rhombohedral Ta5W2C7 (R-3m), +2% [1-100] uniaxial strain by DFT-r2SCAN -> unit-cell edge length c 53.43 Å, mass density 14.63 g/cm3, mean nearest-neighbour (NN) spacing 2.205 Å, shortest C nearest-neighbour distance 2.162 Å, maximum distance from C to its first-shell neighbors 2.278 Å, mean transverse strain ε_trans -0.540 %
ScBN2 (R3m) by DFT-PBEsol (remark: doubtful) -> unit-cell edge length c 15.39 Å
tetragonal Ba2Zn3As2O2 (I4/mmm), ε_biax = -3% in the (100) plane by DFT-PBEsol -> unit-cell edge length c 18.93 Å, mass density 6.688 g/cm3, mean nearest-neighbour (NN) spacing 2.385 Å, shortest O nearest-neighbour distance 2.013 Å, maximum distance from O to its first-shell neighbors 2.126 Å, out-of-plane strain ε_⊥ for the (100) orientation 2.465 %; vs measured: unstrained Ba2Zn3As2O2 (I4/mmm): c = 19.713 Å
TiOF (R-3m) by DFT-PBEsol (remark: doubtful) -> unit-cell edge length c 17.31 Å
Ruddlesden-Popper strontium orthotitanate (I4/mmm), ε_biax = -1.5% in the (100) plane by DFT-r2SCAN -> unit-cell edge length c 12.40 Å, mass density 5.117 g/cm3, mean nearest-neighbour (NN) spacing 2.084 Å, shortest Ti nearest-neighbour distance 1.915 Å, maximum distance from Ti to its first-shell neighbors 1.970 Å, out-of-plane strain ε_⊥ for the (100) orientation 0.920 %; vs measured: unstrained Sr2TiO4 (I4/mmm): a = 3.884, c = 12.589 Å (295 K, powder XRD), density 4.7 g/cm³
monoclinic AlB5N5P (Cm) by PBE+D3(BJ) (remark: doubtful) -> unit-cell edge length c 10.39 Å
tetragonal RuFe2Pd (P4/mmm), -2.4% [100] uniaxial strain by DFT-PBEsol (remark: doubtful) -> unit-cell edge length c 5.750 Å, mass density 10.28 g/cm3, mean nearest-neighbour (NN) spacing 2.547 Å, shortest Pd nearest-neighbour distance 2.588 Å, maximum distance from Pd to its first-shell neighbors 3.054 Å, mean transverse strain ε_trans 1.063 %
cristobalite-like germanium diselenide (I-42d), -1.6% [100] uniaxial strain by DFT-PBEsol -> unit-cell edge length c 9.758 Å, mass density 4.808 g/cm3, mean nearest-neighbour (NN) spacing 2.377 Å, shortest Ge nearest-neighbour distance 2.377 Å, maximum distance from Ge to its first-shell neighbors 2.378 Å, mean transverse strain ε_trans 0.288 %; vs measured: unstrained GeSe2 (I-42d): a = 5.731, c = 9.691 Å (powder X-ray diffraction); unstrained GeSe2 (amorphous): density 4.16 g/cm³ (293 K)
rhombohedral Cd2Zn3S3Te2 (R3m), ε_biax = -1% in the (11-20) plane by DFT-PBEsol -> unit-cell edge length c 50.58 Å, mass density 5.229 g/cm3, mean nearest-neighbour (NN) spacing 2.424 Å, shortest Cd nearest-neighbour distance 2.483 Å, maximum distance from Cd to its first-shell neighbors 2.776 Å, out-of-plane strain ε_⊥ for the (11-20) orientation 1.051 %
tetragonal BST50 (I4mm) by DFT-PBE (remark: doubtful: the cell's symmetry or starting geometry may have kept it from a lower structure) -> unit-cell edge length c 8.199 Å, mass density 5.373 g/cm3, mean nearest-neighbour (NN) spacing 2.076 Å, shortest Sr nearest-neighbour distance 2.701 Å, maximum distance from Sr to its first-shell neighbors 3.006 Å
orthorhombic HfSi2O6 (C222), at 3 gigapascals by DFT-PBEsol (remark: doubtful) -> unit-cell edge length c 5.945 Å, average nearest-neighbor distance at the 4-coordinate Hf site 1.917 Å
MgHgSe2 (R3m), -1% biaxial strain in the (10-10) plane by DFT (LDA) -> unit-cell edge length c 20.28 Å, mass density 5.995 g/cm3, mean nearest-neighbour (NN) spacing 2.563 Å, shortest Hg nearest-neighbour distance 2.617 Å, maximum distance from Hg to its first-shell neighbors 2.629 Å, out-of-plane strain ε_⊥ for the (10-10) orientation 1.117 %